Calculated properties

With DFT-PBE, we obtain for the scandium indium yttrium nitride ScIn$_{2}$YN$_{4}$ in #12 (remark: doubtful: it includes the strain energy of another functional's geometry) a formation energy from the elements of -0.7 eV per atom.
Calculations on ordered In$_{0.8}$Ga$_{0.2}$Sb in #44 (uniaxial [001] strain of -2.4%) with PET-OMAD-S (machine-learned potential) yield a strain energy E$_{s}$ of 2.216 meV atom⁻¹ and a uniaxial stress (tension positive) of -0.836 GPa.
With DFT-r2SCAN, we obtain for the ruthenium cobalt nickel germanide RuCoNiGe$_{6}$ in #44 a calculated electronic band gap of 0.0 eV.
With WC, we obtain for ordered ScIn$_{0.5}$Ga$_{0.5}$O$_{3}$ in #164 a calculated electronic band gap of 1.9 eV.
With DFT-PBEsol, we obtain for ordered Ba$_{0.5}$Ca$_{0.5}$Si$_{2}$ in #20 (+2.25% biaxial strain parallel to (010)) an average volume per atom of 24 Å³/atom.
Calculations on Ti3Co3GeSi2 in P-6 (-2.4% uniaxial strain along [1-100]) with DFT (LDA) yield a mean transverse strain ε$_{trans}$ of 0.742 %.
With Stillinger-Weber (force field), we obtain for Zn6S2Se3Te in P3m1 (remark: without LO-TO splitting) an ω$_{max}$(Γ) of 430 cm-1.
Calculations on magnesite (MgCO$_{3}$) with r²SCAN+rVV10 yield an average volume per atom of 9 Å³/atom. When it is measured, the volume is 9.32 Å³/atom (diffraction).
With DFT-PBE, we obtain for Sn$_{3}$STe$_{2}$ in #164 (remark: without LO-TO splitting) an ω$_{max}$(Γ) of 170 cm-1.
Calculations on NiSb$_{2}$F$_{12}$ in #2 with r²SCAN+rVV10 (remark: doubtful) yield an electron effective mass m* of 3.23 m_0.
Calculations on Li5Rh6Ni2C4 in Cmmm with DFT-PBE yield a formation energy from the elements of 0.0 eV per atom.
With DFT-PBEsol, we obtain for the zinc tin selenide Zn$_{4}$SnSe$_{5}$ in #166 an average volume per atom of 20 Å³/atom.
Calculations on ordered CdS$_{0.5}$Se$_{0.5}$ in #156 (uniaxial [0001] strain of +1%) with MACE-MPA-0+D3(BJ) (machine-learned potential) yield a strain energy E$_{s}$ of 0.518 meV atom⁻¹ and a uniaxial stress (tension positive) of 0.619 GPa.
Calculations on zinc-blende AlAs in #216 (uniaxial [001] strain of +2.4%) with PBE+D3(BJ) yield an average volume per atom of 23 Å³/atom. Experimentally, unstrained AlAs (F-43m) has a volume of 22.67 Å³/atom (diffraction).
Calculations on the ruthenium palladium nickel silicide Ru$_{4}$PdNi$_{3}$Si$_{4}$ in #6 with LAK yield a DOS within ~0.4 eV of E$_{F}$ of 0.646 states/eV per atom.
Calculations on Cu2Sc2S3Se in C2 (at 1 GPa) with GLLB-SC (remark: doubtful) yield an orientationally averaged effective hole mass (harmonic average) of 2.191 m_0.
With DFT-PBEsol, we obtain for MgZnO2 in Pmc21 (remark: doubtful: it includes the strain energy of another functional's geometry) a formation energy from the elements of -2.1 eV per atom.
Calculations on ordered Ba$_{0.25}$Sr$_{0.25}$Ca$_{0.5}$TiO$_{3}$ in #139 (+3% biaxial strain parallel to (001)) with rigid-ion Morse (force field) yield a strain energy E$_{s}$ of 16.31 meV atom⁻¹ and a mean in-plane stress (negative in compression) of 6.951 GPa.
With SevenNet-0 (machine-learned potential), we obtain for RuCuZn4 in P6/mmm a formation energy from the elements of -0.1 eV per atom.
With MACE-MPA-0 (machine-learned potential), we obtain for CsLiTa2O6 in Pmm2 (remark: doubtful: it relaxed to a cell whose proportions differ from the given one's by over 8%) a formation energy from the elements of -2.8 eV per atom.
Calculations on NaCl-type SnSb (uniaxial [001] strain of -1%) with DFT-PBEsol yield a lowest zone-center optical phonon frequency (negative if imaginary) of 81.83 cm-1.
Calculations on ordered MoS$_{0.25}$Se$_{0.25}$Te$_{1.5}$ in #6 (uniaxial [010] strain of +0.5%) with HSE06@PBE yield a calculated electronic band gap of 0.9 eV.
With MACE-MPA-0 (machine-learned potential), we obtain for intermetallic PtAgCuAl in #47 an average volume per atom of 15 Å³/atom.
Calculations on intermetallic HfZrVRe$_{3}$ in #186 (-1.5% biaxial strain parallel to (0001)) with PET-OMat-S (machine-learned potential) yield an average volume per atom of 17 Å³/atom.
With DFT-PBEsol, we obtain for ordered Ge$_{0.9}$Si$_{0.1}$ in #119 (under +0.75% shear between [100] and [001]) a lowest zone-center optical phonon frequency (negative if imaginary) of 61.08 cm-1.
Calculations on the zirconium tantalum silicide ZrTaSi$_{2}$ in #26 with DFT-PBE yield an average volume per atom of 16 Å³/atom.
Calculations on the tin nitride Sn$_{3}$N$_{4}$ in #220 with RPBE (remark: doubtful: it includes the strain energy of another functional's geometry) yield an energy per atom referenced to the P31c structure of 38.47 meV atom⁻¹.
Calculations on wurtzite CdS in P63mc (+1% uniaxial strain along [11-20]) with Stillinger-Weber (force field) yield a lowest zone-center optical phonon frequency (negative if imaginary) of 96.05 cm-1.
Calculations on the strontium scandium niobium oxide SrSc$_{2}$NbO$_{6}$ in #155 (under 3 GPa) with DFT-PBEsol yield an average volume per atom of 12 Å³/atom.
With DFT-PBEsol, we obtain for the barium cobalt arsenide BaCo$_{2}$As$_{2}$ in #139 (+1.5% biaxial strain parallel to (001)) a DOS within ~0.2 eV of E$_{F}$ of 0.863 states/eV per atom, a degree of spin polarisation around E$_{F}$ of 25.97 %, a maximum local spin moment of 0.319 μ_B, a strain energy E$_{s}$ of 0.407 meV atom⁻¹ and a mean in-plane stress (negative in compression) of 0.472 GPa.
Calculations on Ge$_{2}$SbInTe$_{5}$ in #156 (constrained to the Ge$_{2}$SbGaTe$_{5}$ lattice) with rVV10 yield a mean nearest-neighbor separation of 2.950 Å and an avg. NN distance at the In site (3 neighbors) of 2.904 Å.
With DFT-r2SCAN, we obtain for ordered Si$_{0.5}$Ge$_{0.5}$ in #166 (+1.5% [0001] uniaxial strain, lateral dimensions fixed) an orientationally averaged effective hole mass (harmonic average) of 0.162 m_0.